[optB88-vdW] CdZnSe₂ (P4̄m2): volume = 26.9 Å³/atom
[r²SCAN] NaMgAlS₃ (C2/c): volume = 21.1 Å³/atom
[PBE] GeZr2O6 (Immm), on the lattice of HfZr2O6: computed band gap = 0.60 eV
[PBEsol] TiNiSi (F4̄3m): density = 5.327 g/cm³, mean distance to the nearest neighbour = 2.389 Å, lattice constant a = 5.517 Å, mean distance from the Si site to its 4 nearest neighbours = 2.389 Å
[LAK] GeWO₅ (I4mm), under 6 GPa: computed band gap = 2.50 eV
[MS2] ScGa₂Al₂N₅ (R3m): mean electron effective mass = 0.23 m_e
[LDA] Sc₂In₂AlN₅ (Imm2): mean electron effective mass = 0.36 m_e
[SevenNet-l3i5 (machine-learned potential)] Ce₂RuAlO₆ (P4/mmm): formation energy = -2.48 eV/atom
[PBEsol] PdAu₂Sn (Fm3̄m): density = 14.59 g/cm³, mean distance to the nearest neighbour = 2.839 Å, lattice constant a = 6.557 Å, mean distance from the Au site to its 8 nearest neighbours = 2.839 Å
[LDA] AuO2 (Fmmm): density of states within about 0.2 eV of the Fermi level = 0.888 states/eV per atom, mean Fermi velocity = 2.361 10⁵ m/s
[PW91] CuGaAsBr (I2₁2₁2₁), under uniaxial strain of -2.25% in the [100] direction: energy relative to the unstrained cell = 1.701 meV/atom, uniaxial stress, positive in tension = -0.684 GPa
[rev-vdW-DF2] Al₄Se₃S (P3m1), at the lattice parameters of Ga₄Se₃S: mean electron effective mass = 0.45 m_e
[r²SCAN] In2Al4As4BiP (P3m1), at 6 GPa (remark: doubtful: the k-mesh, or the interpolation on it, may be too coarse): lattice constant c = 20.17 Å
[optB88-vdW] ZrNBr, free-standing 2D crystal (remark: without LO-TO splitting): highest zone-center phonon frequency = 642 cm-1
[WC] CuTe2Cl, sheet, +1.2% biaxial strain in its plane: electron affinity = 4.13 eV
[WC] rutile HfO₂ (remark: without LO-TO splitting): highest zone-center phonon frequency = 804 cm-1; vs measured: HfO2 (P21/c): highest zone-centre phonon 773 cm⁻¹ (Raman scattering)
[PET-MAD-S 1.6 (machine-learned potential)] Sr₄ZrTi₃O₁₂ (Pmmm), +0.5% biaxial strain parallel to (010): volume = 12.6 Å³/atom
[PET-OMat-S (machine-learned potential)] Cu2KSe2 (I4/mmm) (remark: without LO-TO splitting): highest zone-center phonon frequency = 185 cm-1
[rev-vdW-DF2] chalcopyrite InGaP₂, -1.5% biaxial strain parallel to (001): computed band gap = 1.10 eV; vs measured: unstrained InGaP2 (alloy, F-43m): band gap 1.9 eV (295 K)
[LDA (VWN)] Y₂Pd₂Pb (P4/mbm), at the lattice parameters of Lu₂Pd₂Pb: density of states within about 0.2 eV of the Fermi level = 0.560 states/eV per atom
[PET-MAD-S 1.6 (machine-learned potential)] BiSb (P6₃mc): energy relative to the R3m structure = 180.4 meV/atom
[PW91] TlInSSe (P4/mmm), +1.2% biaxial strain parallel to (100): density of states within about 0.2 eV of the Fermi level = 0.543 states/eV per atom, mean Fermi velocity = 6.762 10⁵ m/s, energy relative to the unstrained cell = 1.733 meV/atom, mean in-plane stress, positive in tension = 0.796 GPa
[LDA] InFe3O6 (R3), +2% biaxial strain in the (0001) plane: net magnetic moment = 0.50 μB/atom
[rVV10] GeSb2Se2Te2 (R3m): lowest optical phonon at the zone centre (negative if imaginary) = 32.17 cm⁻¹
[HSE06] Ge₅Si (P3m1), +1% biaxial strain parallel to (0001): computed band gap = 0.61 eV
[LDA] NiPS₃ (C2/m), -0.75% biaxial strain parallel to (001): largest spin moment on one atom = 1.024 μB; vs measured: unstrained NiPS3 (monoclinic layered honeycomb, C2/m): ordered moment 1.05 μB (for Ni, quoted from earlier experiment)
[LDA] Ge₄SSe₃ (Pm): computed smallest direct gap = 0.759 eV
[PBE] PrFe₄P₆ (C2/c): lattice constant a = 8.578 Å, lattice constant b = 7.456 Å, lattice constant c = 10.00 Å, β of the conventional cell = 104.9 °
[PBE] CsNbO₃ (P4mm): volume = 18.5 Å³/atom; vs measured: CsNbO3 (P21/c): volume 18.67 Å³/atom (diffraction)
[r²SCAN] In₃GaP₂As₂ (Cm), under uniaxial strain of -1% in the [010] direction: volume = 25.5 Å³/atom
[revPBE] MgZnO₂ (R3̄m), -2.4% biaxial strain parallel to (0001): volume = 9.8 Å³/atom
[optB88-vdW] CdSn₂GeO₄ (Cm), under 1.5 GPa (remark: doubtful): hole mass (harmonic mean over directions) = 1.648 m_e